According to r²SCAN, RbGe3As3 in Pnma has a bulk modulus B of 15 GPa. According to r²SCAN, AcRh6Sn4 in P-6m2 has a net magnetic moment μ of 0.00 μB per atom. At the r²SCAN level, andalusite (Al2SiO5) shows an average volume per atom of 10.7 Å^3/atom. In the lab, it shows a volume of 10.71 Å³/atom (295 K, diffraction). According to r²SCAN, GeSb12O20 in I23 has a net magnetic moment μ of 0.00 μB per atom. At the r2SCAN+rVV10 level, the (110) facet of Ca3Ti2O7 in Cmc2_1 shows an E_surf of 1.29 J m⁻². According to r²SCAN, Cu2MnTe3 in Imm2 has a ΔEf of -0.20 eV per atom. At the the Boltzmann equation for a metal (r2SCAN, scaled by Ziman's formula, with PBEsol's spin-orbit correction) level, Na3In2Sn in P21/m shows a phonon-limited resistivity at 77 K from the Ziman formula (r2SCAN, including any spin-orbit correction) of 9.89 μΩ·cm. According to the Boltzmann equation for a metal (on r2SCAN's electron-phonon coupling, with PBEsol's spin-orbit correction), B2 WMo in Pm-3m has an electron mean free path at 300 K of 13.8 nm, a phonon-limited electrical resistivity at 300 K of 7.01 μΩ·cm, a r2SCAN resistivity of a square wire of width 8 nm at 300 K, including any spin-orbit correction of 17.7 μΩ·cm, a Drude relaxation time at 300 K (r2SCAN, with any spin-orbit correction) of 14.6 fs, a r2SCAN electrical resistivity anisotropy ratio (max/min, including any SOC correction) of 1.00 and a lowest principal value of ρe-ph at 300 K from r2SCAN with any correction for spin-orbit interaction of 7.01 μΩ·cm. According to Meep, on r2SCAN, La2CuAg in Amm2 has a wire grid polarizer contrast ratio at 193 nm of 14.8 dB and an optical transmission through the wire-grid polarizer (WGP) at 193 nm of 25 %. According to r²SCAN, YPb2 in I41/amd has a crystal density of 9.79 g cm⁻³, an energy relative to competing phases of 10 meV per atom, an atomization energy per atom of 3.75 eV per atom and a Fermi-level density of states of 0.51 per eV per atom. According to HSE06, lutetium carbodiimide in R32 has a theoretical direct gap Eg^dir of 5.03 eV, a crystal density of 4.61 g cm⁻³ and an energy relative to competing phases of 46 meV per atom. According to r2SCAN+rVV10, MgAg2Zn in Fm-3m has a plasma frequency for light polarized along a of 8.97 eV, a Drude plasma frequency for E ∥ b of 8.97 eV, a plasma frequency ωp along c of 8.97 eV and a plasma frequency maximized over polarization directions of 8.97 eV.